DFT results

PET-OMAD-S (machine-learned potential) gives Ga5Al2N7 in Imm2 (Imm2 order with 48% unlike pairs) a relative energy vs. the Imm2 ordering with 29% heteroatomic pairs of -2.455 meV/atom.

PET-OMat-S (machine-learned potential) gives TaV<sub>2</sub>Ni<sub>6</sub>Hg<sub>3</sub> in Cmmm, No. 65 an arithmetic mean of the Voigt and Reuss shear moduli of 45.07 GPa, a Hill-averaged Young's modulus of 122.4 GPa, a Poisson's ratio from the Hill-averaged bulk and shear moduli of 0.358, an aggregate compressional wave velocity V<sub>P</sub> of 4.149 km/s, an aggregate shear-wave velocity V<sub>S</sub> of 1.950 km/s and a Debye temperature derived from elastic moduli of 268.3 K.

PBEsol predicts that Ti<sub>3</sub>MoCo<sub>3</sub>Al in P-6m2, No. 187 has a formation enthalpy of -0.06 eV per atom.

r2SCAN predicts that WRu6Ti5 in Cmmm has a density of states within about 0.4 eV of the Fermi energy of 0.675 states/eV per atom.

SCAN predicts that Zr<sub>4</sub>IrPdP<sub>2</sub> in Pm, No. 6 has a density of states within about 0.2 eV of the Fermi energy of 0.557 states/eV per atom.

PBEsol predicts that Cd<sub>2</sub>Zn<sub>4</sub>Se<sub>3</sub>S<sub>3</sub> in P1, No. 1 has a conduction-band effective mass of 0.11 m_0.

SevenNet-0 (machine-learned potential) gives RuInF<sub>6</sub> in R-3m, No. 166 (remark: not the ground state; without LO-TO splitting) a highest Γ-point phonon frequency of 551 cm-1.

rSCAN gives beta-HgS in F-43m (-1.2% uniaxial strain along [111]) a mean atomic volume of 26.1 A^3/atom. When unstrained HgS (F-43m) is measured, the volume is 25.05 Å³/atom (diffraction).

BLYP gives Sc<sub>4</sub>CSeS<sub>2</sub> in Imma, No. 74 (Imma configuration, 62% heteroatomic pairs) a density of states within about 0.4 eV of the Fermi energy of 0.362 states/eV per atom.

PBEsol predicts that Ga<sub>2</sub>Al<sub>2</sub>NSb<sub>3</sub> in C2, No. 5 has a calculated band-gap energy of 0.00 eV.

DD-RSH-CAM predicts that CaCdPH in P63mc (+1% biaxial strain in the (0001) plane) has a calculated direct band gap of 2.198 eV.

PBEsol predicts that MgCd3Hg2Te6 in C2 has a conduction-band effective mass of 0.04 m_0.

PBEsol gives MgTi3Ni4 in R-3m (remark: without LO-TO splitting) a highest Γ-point phonon frequency of 317 cm-1.

PBEsol gives MoAu<sub>4</sub> in C2/m, No. 12 (ε<sub>biax</sub> = +1% in the (010) plane) a cell parameter a of 9.103 Å, a b-axis length of 4.026 Å, a lattice parameter c of 6.424 Å, a calculated density of 17.54 g/cm^3, a mean nearest-neighbour distance of 2.816 Å and a minimum first-shell distance around Mo of 2.854 Å.

r2SCAN gives C<sub>10</sub>H<sub>8</sub>BrN<sub>3</sub>O<sub>2</sub> in P2<sub>1</sub>/m, No. 11 (ε<sub>biax</sub> = -2% in the (001) plane) (remark: doubtful) a conduction-band effective mass of 7.84 m_0.

LAK predicts that AlIrLi2 in I4/mmm (remark: doubtful: it includes the strain energy of another functional's geometry) has a formation enthalpy of -0.38 eV per atom.

r2SCAN predicts that Pd<sub>8</sub>Zn<sub>2</sub>Sb in C2/m, No. 12 has a density of states within about 0.4 eV of the Fermi energy of 0.427 states/eV per atom.

PET-MAD-S 1.6 (machine-learned potential) gives MgCuS<sub>2</sub> in P3m1, No. 156 (remark: without LO-TO splitting) a highest Γ-point phonon frequency of 369 cm-1.

HSE06 predicts that CaOsFeP<sub>2</sub> in I-4m2, No. 119 (remark: doubtful: it includes the strain energy of another functional's geometry) has a formation enthalpy of -0.53 eV per atom.

v2-sregTM gives YFe<sub>2</sub>GeP in I4mm, No. 107 (uniaxial [110] strain of +2.4%, laterally clamped) a calculated band-gap energy of 0.00 eV.

mBJ predicts that Pb<sub>2</sub>SnSTe<sub>2</sub> in I4/mmm, No. 139 has a calculated band-gap energy of 0.61 eV.

r2SCAN predicts that FeCo<sub>2</sub>Ni in P2/m, No. 10 has a total magnetic moment per atom of 1.74 Bohr magnetons per atom.

r2SCAN gives AgAuCu<sub>3</sub>In in P-3m1, No. 164 (P-3m1 configuration, 0% heteroatomic pairs) a calculated band-gap energy of 0.00 eV.

PET-MAD-S 1.6 (machine-learned potential) predicts that RbAgPtF<sub>6</sub> in P312, No. 149 has an elastic stiffness coefficient c<sub>44</sub> of 10.92 GPa, a Poisson's ratio from the Hill-averaged bulk and shear moduli of 0.408, an aggregate compressional wave velocity V<sub>P</sub> of 2.519 km/s, an aggregate shear-wave velocity V<sub>S</sub> of 0.995 km/s and a Debye temperature derived from elastic moduli of 124.6 K.

MACE-MPA-0+D3(BJ) (machine-learned potential) predicts that LaAgSeTe in R-3m, No. 166 has a mean atomic volume of 28.6 A^3/atom.

r2SCAN gives WNi<sub>7</sub> in P-6m2, No. 187 (under uniaxial strain of +3% in the [1-100] direction) a cell parameter a of 5.112 Å, a lattice parameter c of 4.037 Å, a calculated density of 11.04 g/cm^3, a mean nearest-neighbour distance of 2.462 Å, a minimum first-shell distance around Ni of 2.437 Å and a longest Ni–neighbour distance in the first coordination sphere of 2.606 Å.

SevenNet-0 (machine-learned potential) gives ordered Zr<sub>0.8</sub>Ti<sub>0.2</sub>Zn in P4/mmm, No. 123 a min. optical phonon freq. at Γ (imag. as negative) of 43.89 cm-1.

r²SCAN+D4 predicts that ordered Mg<sub>0.8</sub>Zn<sub>0.2</sub>Se in R-3m, No. 166 has a formation enthalpy of -1.29 eV per atom.

PBEsol gives La<sub>2</sub>OsRhSi<sub>4</sub> in Amm2, No. 38 (under uniaxial strain of +2% in the [100] direction) a mean atomic volume of 18.8 A^3/atom.

MACE-MPA-0 (machine-learned potential) predicts that HgIn<sub>2</sub>PbI<sub>3</sub>Cl in P1, No. 1 (P1 configuration, 40% heteroatomic pairs) has a mean atomic volume of 40.5 A^3/atom.

PET-OMAD-S (machine-learned potential) predicts that Ti2TaSiGe5 in C2 has a formation enthalpy of -0.48 eV per atom.

TM gives MoCo<sub>7</sub> in P-6m2, No. 187 a total magnetic moment per atom of 0.90 Bohr magnetons per atom.